Calculated properties

Compound; Symmetry; experimental value; Theory; Formation energy [eV/atom]
RbBa4Zr4N8F; P4/nmm; -; r2SCAN; -1.59
chalcopyrite InGaP2; -; -; HSE06; -0.42
TiVB2; Amm2; -; PBEsol; -0.89
Al5RhTe3O18; Cmm2; -; r2SCAN; -2.14
K3TeSeSBr; Pm; -; r2SCAN; -1.21
ScIn(OCN)2(OH)4; P1; -; HSE06; -1.28
potassium iodide; P63/mmc; KI (Fm-3m): formation enthalpy -330 kJ/mol (298 K, thermochemical table); r²SCAN+rVV10; -1.60
Tm2Au2In; P4/mbm; -; r2SCAN; -0.93
Cs3AgAl4O8; P-1; -; PBEsol; -2.34
SrCaTa4Si8O28; P1; -; r2SCAN; -3.10
Ba6IrSb; R3; -; r2SCAN; -0.44
hafnium carbodiimide; Pbcn; -; r²SCAN+rVV10; -0.64
LiZr2RhIrCuSn2; P-4m2; -; r²SCAN+rVV10; -0.70
rhenium monocarbide; Pm-3m; -; r2SCAN; 0.59
ScTaIr2Sb2; I-42d; -; r2SCAN; -0.91
Se9S; P3121; -; r²SCAN+rVV10; 0.01
Sn2GeTa4O13; P1; -; PBEsol; -2.44
Ga7AlSb4As4; P-42m; -; r²SCAN+rVV10; -0.31
YWB4; P6/mmm; -; r2SCAN; -0.48
In3AsS2; Immm; -; r2SCAN; -0.49
B1 aluminum phosphide; -; AlP (sphalerite, F-43m): formation enthalpy -166.6 kJ/mol; r2SCAN; -0.38
Sn2AsTe; R-3m; -; r²SCAN+rVV10; -0.15
Fe2Ni3Cu; Cmmm; -; r2SCAN; -0.02
ZnGaPS; R3m; -; r2SCAN; -0.73